Pt$_7$In in Fm$\bar{3}$m, #225 by hybrid DFT (HSE06) -> K$_0$ 246 GPa
LuInN$_2$ in I4$_1$/amd, #141 by DFT (r2SCAN) -> K$_0$ 183 GPa
NbVMo in P3m1, #156 by SevenNet-l3i5 (machine-learned potential) -> K$_0$ 208 GPa [experiment: NbVMo (alloy, Im-3m): bulk modulus 223.1 GPa (from elastic constants measured by in-situ neutron diffraction)]
SrInAlTe$_4$ in P4/nbm, #125 by DFT (PBEsol) -> K$_0$ 25 GPa